Simulation summary

Within PBE+D3(BJ), SiO2 (Pna21) (+1.2% uniaxial strain along [001]) (remark: doubtful) is found to have a directionally averaged hole effective mass (harmonic mean) of 3.917 m_e.
Within r²SCAN, BiCuH4 (Cmmm, No. 65) is found to have an E_f of 0.53 eV atom⁻¹.
beta-SiC was studied in PBE, where its longitudinal sound speed in the polycrystalline material equals 12.06 km s⁻¹, its aggregate shear-wave velocity V_S equals 7.668 km s⁻¹ and its Debye temperature (elastic) equals 1147 K. Measurements on it find a longitudinal speed of sound of 11.2 km/s (cubic) and a Debye temperature of 1200 K (3C, quoted as acoustic-phonon Debye temperature, approximate). Measurements on SiC (phase not stated) find a transverse speed of sound of 7.27 km/s.
Gd3InO6 (R-3) was studied in PBE+U, where its V/N equals 15.5 Å³ per atom.
Sn3SiO8 (R-3, No. 148) was studied in PBE, where its V/N equals 10.4 Å³ per atom.
Sc3Ga3WO12 (R3) was studied in PBE (remark: doubtful), where its directionally averaged hole effective mass (harmonic mean) equals 2.791 m_e.
Fe2Ga (Cmmm) was studied in PBEsol, where its V/N equals 11.8 Å³ per atom.
Within PBE, Li2TaNbO6 (R3) is found to have a computed energy band gap of 3.57 eV.
Al2O3 (R-3, No. 148) was studied in PBEsol, where its static dielectric constant κ equals 9.3. As measured, Al2O3 (phase not stated) has a static permittivity of 9.4 (ceramic, 293 K).
Within PBE, ScInAlN3 (P3m1) is found to have a computed energy band gap of 1.01 eV.
Within PBEsol, MgO (R-3m) (+1.5% biaxial strain in the (0001) plane) is found to have a V/N of 9.7 Å³ per atom. When unstrained MgO (Fm-3m) is measured, the volume is 9.34 Å³/atom (300 K, diffraction).
rocksalt BN was studied in rev-vdW-DF2, where its bulk modulus K equals 383 GPa. When BN (zinc blende, F-43m) is measured, the bulk modulus is 400 GPa (300 K, adiabatic, derived from elastic constants).
Ga2Al2GeO8 (Cm) (+2% uniaxial strain along [001]) was studied in HSE06@PBE, where its computed minimum direct band gap equals 4.784 eV.
Within PBE, RuCoGeSi (Pmn21, No. 31) is found to have a magnetization M of 0.18 Bohr magnetons per atom.
Within MACE-MPA-0 (machine-learned potential), CdSr2GeO5 (Pmm2, No. 25) is found to have a V/N of 16.0 Å³ per atom.
Within PBE, CdZn2Te3 (P3m1) is found to have a lowest zone-centre optic mode frequency (negative when imaginary) of 31.11 cm^-1.
Within LDA, NbAg3S4 (P-43m, No. 215) is found to have a V/N of 24.8 Å³ per atom.
Within PBEsol, Mn3Fe3Sn2 (P4mm) is found to have a DOS near E_F (about ±0.2 eV) of 0.706 states/eV per atom, a near-E_F spin polarization of 14.21 % and a largest atomic spin magnetic moment of 2.204 μ_B.
NaAs (P4/mmm, No. 123) was studied in LDA+SOC, where its mean Fermi velocity ⟨v_F⟩ equals 10.96 10⁵ m/s.
Within PBEsol, Bi2Ag (I4/mmm, No. 139) is found to have a V/N of 25.8 Å³ per atom.
An atomically thin sheet of TiSSe was studied in PET-OMat-S (machine-learned potential) (remark: without LO-TO splitting), where its highest-frequency Γ mode without LO–TO splitting equals 360 cm^-1.
Within r²SCAN, an atomically thin sheet of PtHfSe2Te2 (remark: doubtful) is found to have an electron affinity of 4.57 eV.
Within PBEsol, Cu3AgTi4 (Amm2, No. 38) (under biaxial strain of -1% in the (001) plane) is found to have a computed energy band gap of 0.00 eV.
Within SCAN, VTiS4 (P-3m1, No. 164) (under biaxial strain of -2.4% in the (0001) plane) is found to have a magnetization M of 0.14 Bohr magnetons per atom.
Within PET-OMAD-S+D3(BJ) (machine-learned potential), Ga3InSe2S2 (P3m1, No. 156) is found to have a bulk modulus K of 39 GPa.
Within vdW-DF, Hf2PbSnO6 (Amm2, No. 38) is found to have a V/N of 15.0 Å³ per atom.
Within PBEsol, Rh2CoNiAl4 (P4/mmm) is found to have a DOS near E_F (about ±0.2 eV) of 0.514 states/eV per atom, a near-E_F spin polarization of 12.04 % and a largest atomic spin magnetic moment of 0.203 μ_B.
MoZr2HfO8 (P-4m2, No. 115) was studied in PBE, where its directionally averaged hole effective mass (harmonic mean) equals 2.054 m_e and its largest atomic spin magnetic moment equals 1.713 μ_B.
La4Mn3FeSi4 (Pmm2) (-1.5% biaxial strain in the (001) plane) was studied in PBEsol, where its V/N equals 19.5 Å³ per atom.
TiSi5N8 (I-4, No. 82) was studied in GFN1-xTB (tight binding), where its lowest zone-centre optic mode frequency (negative when imaginary) equals 181.3 cm^-1.
Within PBE+D3(BJ), Mo2SSe3 (P3m1) (-1.5% biaxial strain in the (0001) plane) is found to have a V/N of 18.6 Å³ per atom.
An atomically thin sheet of Sb2TaNbS8 (under an in-plane biaxial strain of +1%) was studied in PET-OMAD-S (machine-learned potential) (remark: without LO-TO splitting), where its highest-frequency Γ mode without LO–TO splitting equals 338 cm^-1.